Simulation summary

CsErS2 (space group R-3m) by PBEsol+U → atomic volume 27.6 Å^3/atom
Na4H4TeS3 (space group Cm) by MACE-MPA-0+D3(BJ) (machine-learned potential) → atomic volume 18.2 Å^3/atom
BaNiGe (space group Pnma) by GAM → atomic volume 28.1 Å^3/atom; vs experiment: volume = 25.03 Å³/atom (293 K, diffraction)
Hf4CN2 (space group I4/mmm) by DFT-PBEsol → atomic volume 13.3 Å^3/atom
AgZnAlSe3 (space group Cm) by r²SCAN+D3(BJ) → atomic volume 23.6 Å^3/atom
GeSb2S2Te2 (space group R3m) by vdW-DF3-opt1 → atomic volume 26.5 Å^3/atom
TiNi5Sb (space group P4/mmm) by SG4 → atomic volume 13.1 Å^3/atom
PtRhIn2 (space group P4/mmm) by DFT (LDA) → atomic volume 16.6 Å^3/atom
Hf4ZnInN2 (space group P-6m2) by SevenNet-0 (machine-learned potential) → atomic volume 16.3 Å^3/atom
KRbAuBr3F (space group Pm) by DFT-r2SCAN → atomic volume 30.2 Å^3/atom
ZnGaAlO4 (space group I-4) by DFT-r2SCAN → atomic volume 12.4 Å^3/atom
Hg2Te2Se3S (space group Cm), +0.75% biaxial strain in the (001) plane by PET-OMat-S+D3(BJ) (machine-learned potential) → atomic volume 26.4 Å^3/atom